crystal & symmetry & system & functional & remark & result & measured \\
\hline
ordered Hf3Te0.5Se1.5 & No. 38 & - & SCAN+rVV10 & - & volume 22 Å³ per atom & - \\
NbRh3 & Pm-3m & - & WC & - & volume 14 Å³ per atom & volume = 14.43 Å³/atom (diffraction) \\
AlBiSe & P21/m & - & r²SCAN+D3(BJ) & - & lowest optical phonon at the zone centre (negative if imaginary) 50.21 cm⁻¹ & - \\
Li4CuNCl2 & Immm & - & DFT (r2SCAN) & - & lattice constant a 3.618 Å; lattice constant b 5.924 Å; lattice constant c 11.62 Å; density 2.349 g/cm³; mean distance to the nearest neighbour 2.078 Å & - \\
ordered Sn0.4Si0.1Ge0.5 & No. 44 & under biaxial strain of -2% in the (010) plane & DFT (r2SCAN) & - & lowest optical phonon at the zone centre (negative if imaginary) 37.50 cm⁻¹ & - \\
Nb2Pt & No. 140 & at the lattice parameters of Nb2Co & DFT (r2SCAN) & - & resistivity times mean free path, ρλ (along c) 9.926 10⁻¹⁶ Ω m² & - \\
KRb2F3 & No. 139 & - & DFT (PBEsol) & doubtful: the cell is unstable against strain in DFT & elastic constant C11 -14.74 GPa; elastic constant C12 49.96 GPa; elastic constant C13 16.75 GPa; elastic constant C33 25.88 GPa; elastic constant C44 2.15 GPa & - \\
GaAlAsSb & No. 26 & - & DFT (r2SCAN) & - & lowest optical phonon at the zone centre (negative if imaginary) 53.87 cm⁻¹; mean lattice thermal conductivity at 300 K 27.50 W/(m K); mean lattice thermal conductivity at 300 K with a single isotope of each element 28.05 W/(m K) & - \\
Zr2Fe & No. 63 & - & DFT (r2SCAN) & - & density of states within about 0.2 eV of the Fermi level 0.875 states/eV per atom; spin polarisation near the Fermi level 2.35 %; largest spin moment on one atom 1.902 μB & - \\
In2GaPSb2 & P-4m2 & - & DFT (r2SCAN) & - & volume 30 Å³ per atom & - \\
Sc6AlN7 & No. 71 & - & DFT (PBEsol) & - & shear modulus (Hill average) 162.8 GPa; Young's modulus (Hill average) 390.5 GPa; Poisson's ratio (Hill average) 0.199; longitudinal speed of sound in a polycrystal 9.989 km/s; transverse speed of sound in a polycrystal 6.122 km/s; elastic Debye temperature 910.9 K & - \\
LaScInN3 & No. 44 & - & DFT (r2SCAN) & - & formation energy -1.1 eV per atom & - \\
Si2STeSe2 & No. 8 & - & r²SCAN+rVV10 & - & volume 29 Å³ per atom & - \\
MgSbSe2I & No. 12 & [100] axis strained uniaxially by +0.8% & DFT (PBEsol) & without LO-TO splitting & highest zone-center phonon 275 cm⁻¹ & - \\
Zr2TiTe2 & Cmcm & - & PET-OMAD-S (machine-learned potential) & doubtful: it includes the strain energy of another functional's geometry & formation energy -0.6 eV per atom & - \\
Ba2V2Se2OF2 & No. 139 & [100] axis strained uniaxially by +0.75% & DFT (PBEsol) & not the ground state & density of states within about 0.2 eV of the Fermi level 0.455 states/eV per atom; spin polarisation near the Fermi level 16.63 %; largest spin moment on one atom 0.985 μB; energy relative to the unstrained cell 0.334 meV/atom; uniaxial stress, positive in tension 0.864 GPa & - \\